[r2SCAN] BaPbTi2O6 (space group P4/mmm): calculated electronic band gap = 2.26 eV
[SevenNet-l3i5+D3(BJ) (machine-learned potential)] Sr2HfSnO6 (space group P4/mbm): enthalpy of formation = -2.92 eV/atom
[r2SCAN] SrCaZrTiO6 (space group I-4), +1% [100] uniaxial strain: calculated electronic band gap = 3.39 eV
[AM05] Hf2ZrC2N (space group I4mm) (remark: doubtful: it includes the strain energy of another functional's geometry): enthalpy of formation = -1.29 eV/atom
[r2SCAN] Mo4FeNiB4 (space group C2/m) (remark: doubtful: it includes the strain energy of another functional's geometry): enthalpy of formation = -0.42 eV/atom
[SevenNet-0 (machine-learned potential)] InAlO3 (space group R32): elastic stiffness coefficient c44 = 68.60 GPa, VRH Poisson's ratio = 0.317, polycrystalline longitudinal elastic wave velocity vl = 6.953 km/s, polycrystalline shear wave velocity = 3.597 km/s, elastic-constant Debye temperature TD = 540.4 K
[PBEsol] Sn2GeSiO8 (space group P2/m): bulk elastic modulus = 225 GPa
[PET-OMat-S (machine-learned potential)] Cs3RbCl4 (space group Cmmm), Cmmm-ordered, unlike-pair fraction 42%: enthalpy of formation = -2.06 eV/atom
[WC] TiPtAl2 (space group Fm-3m): magnetic moment per atom = 0.53 μB per atom
[PBE+D3(BJ)] LiC (space group Immm), +1.5% [001] uniaxial strain: volume per atom = 11.3 Å³ per atom [measured: unstrained LiC (Immm): volume = 11.99 Å³/atom (diffraction)]
[r2SCAN+rVV10] rock salt SnAs (space group Fm-3m) (remark: doubtful: it includes the strain energy of another functional's geometry): enthalpy of formation = -0.10 eV/atom
[PBE] HfTa2C3 (space group C2/m), -1.5% [010] uniaxial strain: maximum first-shell bond length around hafnium = 2.288 Å, average lateral strain = 0.345 %
[PET-OMAD-S (machine-learned potential)] CdSnSb2 (space group I-42d): bulk elastic modulus = 45 GPa
[MACE-MPA-0 (machine-learned potential)] Pb3Ti2ZrO9 (space group P4/mmm): volume per atom = 13.4 Å³ per atom
[PBEsol] Ba2TiSnO6 (space group P4/mmm), biaxially strained by -2.4% in the (100) plane, cell otherwise fixed (remark: doubtful): me* = 0.63 m₀
[PBE] TiMoCoAl (space group Pmmm), biaxially strained by +3% in the (010) plane, cell otherwise fixed (remark: without LO-TO splitting): highest-frequency Γ mode without LO–TO splitting = 341 1/cm